With PBEsol, we obtain for BaSrTi2O6 (Amm2) (+3% biaxial strain in the (001) plane) a volume of 12.8 Å³/atom. With PET-OMat-S (machine-learned potential), we obtain for ScBi2FeO6 (R3) (+1% biaxial strain in the (0001) plane) a volume of 13.6 Å³/atom. Calculations on CoNi₂B₃ (C2/m, No. 12) (external pressure of 1.5 GPa) with PBEsol yield a volume of 7.7 Å³/atom. In the lab, unstrained CuFeSe2 (P-42c) shows a volume of 21.12 Å³/atom (diffraction). With SevenNet-0 (machine-learned potential), we obtain for CuFeSe₂ (P4̄2m, No. 111) (+1.5% biaxial strain parallel to (001)) a volume of 21.2 Å³/atom. Calculations on ordered Sc₀.₇₅In₀.₂₅N (Cmmm, No. 65) (+1.2% biaxial strain parallel to (001)) with PBEsol yield a volume of 11.7 Å³/atom. With PBEsol, we obtain for AlBNAs (Pmm2, No. 25) (external pressure of 4 GPa) a volume of 11.8 Å³/atom. With PBEsol, we obtain for Pb₂FeSnO₆ (P4/mmm, No. 123) a volume of 12.4 Å³/atom. Calculations on BiSc2InN4 (P4/mmm) with PBEsol yield a volume of 12.9 Å³/atom.